First-principles data

formula & space group & case & lab value & method & remark & result \\
\hline
Al$_2$CuCo & Fm$\bar{3}$m, no. 225 & - & - & MACE-MPA-0 (machine-learned potential) & - & formation energy from the elements -0.38 eV/atom \\
Zn$_2$Mg$_3$O$_5$ & C2/m, no. 12 & under biaxial strain of +1.6% in the (001) plane & - & PBE+D4 & - & atomic volume 10.0 Å³/atom \\
AgLi3Se2 & R-3m & - & - & PBE & - & minimum optical phonon frequency ω$_{min}$ at the Γ point (imaginary modes negative) -53.84 cm⁻¹ \\
α-PbF2 & Pnma & - & volume = 16.01 Å³/atom (diffraction) & PET-MAD-S 1.6 (machine-learned potential) & - & atomic volume 16.1 Å³/atom \\
SiO2 & P6222 & +1.6% biaxial strain in the (11-20) plane, other dimensions held & - & PBE & doubtful & harmonic average of the effective mass of holes over crystal directions 2.916 mₑ \\
eta-Hf$_3$N$_2$ & R$\bar{3}$m, no. 166 & +2% axial strain in the [0001] direction & - & PW91 & - & calculated VBM–CBM gap 0.00 eV \\
ZnMg$_7$O$_8$ & P2/m, no. 10 & +3% biaxial (010) strain at constant perpendicular cell length & - & PBE & - & strain energy per atom 18.92 meV per atom; mean in-plane stress σ$_∥$ (positive = tensile) 10.16 GPa \\
Mo$_4$S$_3$Te$_5$ & Cm, no. 8 & -2.25% axial strain in the [100] direction & - & r2SCAN+rVV10 & - & lattice parameter a 27.33 Å; b lattice parameter 3.401 Å; c-axis length 5.880 Å; density 6.938 g/cm³; average nearest-neighbor distance 2.589 Å; shortest Mo–neighbor distance in the first coordination shell 2.422 Å \\